Crystal	Symmetry	System	Method	Result	measured
ZnAl2B6	P6/mmm	-	GGA-PBEsol	DOS within ~0.2 eV of E_F 0.104 states/eV per atom	-
Ni8Zn	I4/mmm	-	HSE	net magnetic moment μ 0.62 μ_B/atom	-
YHf2Co3	P4/mmm	-	MACE-MPA-0 (machine-learned potential)	cell volume per atom 16.6 Å³ per atom	-
ordered Hg0.6Zn0.4Se	Cm	-	Stillinger-Weber (force field)	frequency of the lowest Γ-point optical mode (negative values denote imaginary frequencies) 48.95 cm^-1	-
potassium hexafluororuthenate(V)	R-3	-	GGA-PBEsol	volumetric mass density 3.567 g/cc; average nearest-neighbor distance 1.989 Å; unit cell dimension a 7.478 Å; unit cell dimension c 7.330 Å; Ru-site bond length averaged over the 6 nearest neighbours 1.864 Å	-
mercury diiodide	Cmc21	-	rev-vdW-DF2	conduction-band effective mass 0.78 m_e	HgI2 (phase not stated): electron mass = 0.37 m_e (single crystal, in the basal plane, 1.2 K, cyclotron resonance)
Cr3B4	Immm	pressurized to 12 GPa	GGA-PBEsol	cell volume per atom 7.5 Å³ per atom	Cr3B4 (Immm) at ambient pressure: volume = 8.20 Å³/atom (diffraction)
Zr4O2SbS	P-6m2	sheared by +1.5% between the [0001] and [1-100] axes	r²SCAN+SOC	DOS within ~0.2 eV of E_F 0.489 states/eV per atom; E_strained − E_unstrained 0.863 meV per atom; shear stress τ 1.142 GPa	-